{"compound": "CuAu-type In0.5Ga0.5P", "method": "DFT (LDA)", "mean atomic volume [A^3/atom]": 22.0}
{"compound": "rock-salt LaSb", "system": "-2% (001) biaxial strain", "method": "PBE+D3", "remark": "doubtful", "DOS near E_F (about ±0.2 eV) [states/eV per atom]": 0.162}
{"compound": "aluminum antimonide AlSb", "system": "+1.5% (001) biaxial strain", "experiment": "unstrained AlSb (F-43m): volume = 28.86 Å³/atom (diffraction)", "method": "PET-OMat-S (machine-learned potential)", "mean atomic volume [A^3/atom]": 30.7}
{"compound": "WC-type TaN", "system": "+2.25% [1-100] uniaxial strain, lateral dimensions fixed", "method": "DFT-PBEsol", "remark": "without LO-TO splitting", "highest phonon wavenumber at q = 0 (without LO–TO splitting) [cm-1]": 533}
{"compound": "ordered K0.75Li0.25I", "space_group": "Pm-3m, cubic", "method": "HSE06@PBE", "calculated E_g [eV]": 4.33}
{"compound": "Li-Mg compound LiMg", "space_group": "P-6m2, hexagonal", "system": "fixed LiPt cell", "method": "PET-OMAD-S (machine-learned potential)", "remark": "without LO-TO splitting", "highest phonon wavenumber at q = 0 (without LO–TO splitting) [cm-1]": 554}
{"compound": "indium phosphide InP", "system": "pressurized to 4 GPa", "experiment": "InP (cubic (-43m), F-43m) at ambient pressure: band gap = 1.35 eV", "method": "GW (G0W0@PBE)", "calculated E_g [eV]": 1.54}
{"compound": "PtS", "space_group": "P42/mmc", "system": "-4.5% biaxial strain in the (001) plane", "method": "DFT-PBE", "strain energy [meV atom⁻¹]": 38.00, "average in-plane stress (tensile positive) [GPa]": -7.108}
{"compound": "vanadium niobium carbide VNbC", "space_group": "I-4m2, tetragonal", "method": "PET-MAD-S 1.6 (machine-learned potential)", "frequency of the lowest Γ-point optical mode (negative values denote imaginary frequencies) [cm-1]": 180.8}
{"compound": "Ca-La compound CaLa3", "space_group": "Pm-3m, cubic", "method": "DFT-PBEsol", "mean atomic volume [A^3/atom]": 35.4}
{"compound": "GaAlN2", "space_group": "R3m", "system": "at 1.5 GPa", "method": "HSE06@PBE", "calculated E_g [eV]": 4.09}
{"compound": "calcium copper oxide CaCuO2", "space_group": "P4/mmm, tetragonal", "system": "-1% (100) biaxial strain", "method": "DFT-PBE", "mean atomic volume [A^3/atom]": 12.0}
{"compound": "cesium indium selenide CsInSe2", "space_group": "I4/mcm, tetragonal", "system": "fixed TlInSe2 cell", "method": "DFT-PBEsol", "⟨d_NN⟩ [angstrom]": 2.793, "average distance from the Cs site to its 10 nearest neighbors [angstrom]": 3.411}
{"compound": "tetragonal CsAuCl3 perovskite", "method": "revPBE+D3(BJ)", "m_e* [m₀]": 0.25}
{"compound": "V-Co compound V3Co", "space_group": "Pm-3n, cubic", "method": "MACE-MPA-0 (machine-learned potential)", "remark": "without LO-TO splitting", "highest phonon wavenumber at q = 0 (without LO–TO splitting) [cm-1]": 177}
{"compound": "c-BN", "system": "-1% (001) biaxial strain", "experiment": "unstrained BN (F-43m): volume = 5.91 Å³/atom (diffraction)", "method": "non-SCC DFTB (tight binding)", "mean atomic volume [A^3/atom]": 6.2}